* SrIr₂As₂ (space group I4/mmm, #139): r²SCAN volume 20.2 Å³ per atom
* Ba4Cd2BiAs3 (space group Cm): MACE-MPA-0 (machine-learned potential) volume 35.5 Å³ per atom
* hcp rhodium metal (space group P6₃/mmc, #194): rMS-RPBEl volume 13.7 Å³ per atom [experiment: Rh (Fm-3m): volume = 13.75 Å³/atom (diffraction)]
* ordered InAs₀.₈Sb₀.₂ (space group I4̄m2, #119): PET-MAD-S 1.6 (machine-learned potential) volume 29.6 Å³ per atom